Compound & Space group & Method & Remark & Polycrystalline P-wave velocity [km s⁻¹] & Transverse acoustic velocity v_T in polycrystalline form [km s⁻¹] & Debye temperature from elastic constants [K] & measured \\
\hline
CsKTl2O2 & P-1 & PBEsol & - & 2.266 & 1.273 & 142.9 & - \\
antiperovskite Ca3SnO & - & MACE-MPA-0 (machine-learned potential) & - & 5.723 & 3.480 & 401.9 & - \\
zinc-blende ZnS & F-43m & PET-OMAD-S+D3(BJ) (machine-learned potential) & - & 5.382 & 2.762 & 347.1 & longitudinal speed of sound = 5.51 km/s (β), transverse speed of sound = 2.776 km/s (295 K, Voigt-Reuss-Hill average of measured elastic constants), Debye temperature = 346 K (from elastic constants, from measured elastic constants) \\
MgCd2ZnS2O2 & Amm2 & PBE & - & 4.628 & 2.045 & 254.9 & - \\
zinc-blende GaAs & F-43m & PBEsol & - & 4.886 & 2.847 & 332.1 & longitudinal speed of sound = 5.2 km/s (cubic), transverse speed of sound = 3.35 km/s (single crystal, 300 K, piezoelectrically active shear mode), Debye temperature = 344 K (zincblende, 300 K) \\
germanium-I & - & PET-OMat-S (machine-learned potential) & - & 4.710 & 2.890 & 329.3 & longitudinal speed of sound = 5400 m/s (low frequency), transverse speed of sound = 3.207 km/s (cubic, 0 K), Debye temperature = 360 K (approximate value) \\
MgCdGe2P4 & I-4 & PBEsol & - & 5.502 & 2.957 & 350.6 & - \\
ZnHgIn4S8 & F-43m & PBE & - & 4.374 & 2.165 & 253.9 & - \\
carbon & Fd-3m & rSCAN & - & 18.34 & 12.49 & 2279 & longitudinal speed of sound = 18000 m/s (diamond, average value), transverse speed of sound = 12.304 km/s (cubic, 0 K), Debye temperature = 1840 K (diamond, measured at about half the Debye temperature) \\
Hf2TiSi3C6 & P31m & PBE & - & 6.546 & 3.381 & 482.5 & - \\
Rh2NiPtPb8 & P422 & PBE & - & 2.926 & 1.405 & 165.1 & - \\
BaCaPt3O8 & R3m & LDA & - & 4.682 & 2.148 & 299.4 & - \\
nickel & Fm-3m & EAM (force field) & - & 5.759 & 3.109 & 465.9 & longitudinal speed of sound = 5.6 km/s (isotropic), transverse speed of sound = 3000 m/s (298 K), Debye temperature = 375 K (fcc) \\
InBAsP & I212121 & MACE-MPA-0 (machine-learned potential) & - & 4.449 & 2.147 & 267.2 & - \\
Al5InGa2N6As2 & Imm2 & PET-OMat-S (machine-learned potential) & - & 6.576 & 3.611 & 495.5 & - \\
Si6C3Sn2Ge & Cm & MACE-MPA-0 (machine-learned potential) & - & 5.825 & 2.977 & 383.9 & - \\
zinc-blende GaSb & F-43m & PBEsol & doubtful: the smearing may have much effect on the result & 3.917 & 2.282 & 246.7 & longitudinal speed of sound = 4.3 km/s, transverse speed of sound = 2.52 km/s, Debye temperature = 265 K (bulk value) \\
fcc platinum & - & MACE-MPA-0 (machine-learned potential) & - & 3.914 & 1.544 & 207.9 & longitudinal speed of sound = 3.96 km/s (polycrystal, 293 K), transverse speed of sound = 1.73 km/s (293 K), Debye temperature = 240 K (compiled low-temperature limit) \\
In5GaSb5As & Cm & SevenNet-l3i5+D3(BJ) (machine-learned potential) & - & 3.298 & 1.546 & 161.8 & - \\
Na3Ba3BiP2 & P-6 & PBEsol & - & 3.576 & 2.089 & 221.3 & - \\
Cd4STe2Se & Pmm2 & LDA & - & 3.575 & 1.639 & 178.5 & - \\
Si4Ge3C & P-43m & GFN1-xTB (tight binding) & - & 6.661 & 3.578 & 442.0 & - \\
magnesium oxide & Fm-3m & PW91 & - & 9.433 & 5.842 & 903.0 & longitudinal speed of sound = 9.68 km/s (periclase), transverse speed of sound = 6.041 km/s (periclase, single crystal, 298 K, isotropic average from single-crystal data), Debye temperature = 950 K (from elastic constants, approximate value) \\
copper & Fm-3m & PET-MAD-S 1.6 (machine-learned potential) & - & 4.554 & 2.192 & 325.5 & longitudinal speed of sound = 4.62 km/s (ultrasonic), transverse speed of sound = 2325 m/s, or 2.325 km/s (fcc), Debye temperature = 315 K (fcc, mean value) \\
In3AlGaP5 & Cm & GFN1-xTB (tight binding) & - & 5.228 & 2.760 & 317.4 & - \\
Al4AsP3 & Pm & PET-OMAD-S (machine-learned potential) & - & 6.663 & 3.637 & 433.2 & - \\
BPSO3 & P1 & PBEsol & - & 6.791 & 4.389 & 612.5 & - \\
spinel cadmium thioaluminate & - & PBE & - & 5.959 & 3.103 & 381.5 & - \\
cubic scandium nitride & - & PET-MAD-S 1.6 (machine-learned potential) & - & 9.934 & 6.263 & 916.4 & Debye temperature = 721 K \\
VNiSi & F-43m & PET-OMat-S (machine-learned potential) & - & 6.748 & 3.600 & 501.2 & - \\
GaB2Al3N6 & P31m & PET-MAD-S 1.6 (machine-learned potential) & - & 10.64 & 6.157 & 981.9 & - \\
Ge5C3 & P-43m & PBEsol & - & 6.787 & 4.081 & 552.2 & - \\